orthorhombic KAsO3 (space group Pbcn) by r²SCAN → cell volume per atom 16 Å³/atom; vs experiment: volume 15.79 Å³/atom (100 K, diffraction)